DFT results

Calculations on tetragonal Ce₃Ta₂N₆ [I4/mmm, No. 139] with r²SCAN yield a calculated energy gap of 0.00 eV. With r²SCAN, we obtain for MnPd15Sn4 [P4/mmm] a calculated energy gap of 0.00 eV. With r²SCAN, we obtain for orthorhombic YbMgPd [Pnma, No. 62] a calculated energy gap of 0.00 eV. With r²SCAN, we obtain for monoclinic LaRuGe₂ [P2₁/m, No. 11] a calculated energy gap of 0.00 eV. With HSE, we obtain for orthorhombic PtGeTe [Pca2₁, No. 29] a calculated energy gap of 0.33 eV. With HSE, we obtain for orthorhombic Pb₂FeIrO₈ [Cmmm, No. 65] a calculated energy gap of 1.21 eV. With HSE, we obtain for orthorhombic Ca₃Sn₂O₇ [Cmcm, No. 63] a calculated energy gap of 4.23 eV. Calculations on YbGe2VO7 [P1] with HSE yield a calculated energy gap of 2.52 eV. Calculations on orthorhombic SrNdCuS₃ [Pnma, No. 62] with r²SCAN (remark: 4f levels left out) yield a calculated energy gap of 1.42 eV. In the lab, it shows a band gap of 1.94 eV (powder, diffuse reflectance). Calculations on monoclinic Rb₂PbS₂ [P2₁/c, No. 14] with HSE yield a calculated energy gap of 2.23 eV. Calculations on monoclinic CsPbVO₄ [P2₁/m, No. 11] with HSE yield a calculated energy gap of 4.86 eV. With HSE, we obtain for ZnHPO4·H2O [P-1] a calculated energy gap of 6.35 eV.